Simulation summary

Q: What does PBE give for MnP-type nickel germanide?
A: The volume is 13.7 Å³/atom.
Experimentally, it has a volume of 13.40 Å³/atom (diffraction).

Task: estimate the LDA result for rock salt hafnium nitride.
Answer: volume 11.2 Å³/atom
In the lab, it shows a volume of 11.53 Å³/atom (diffraction).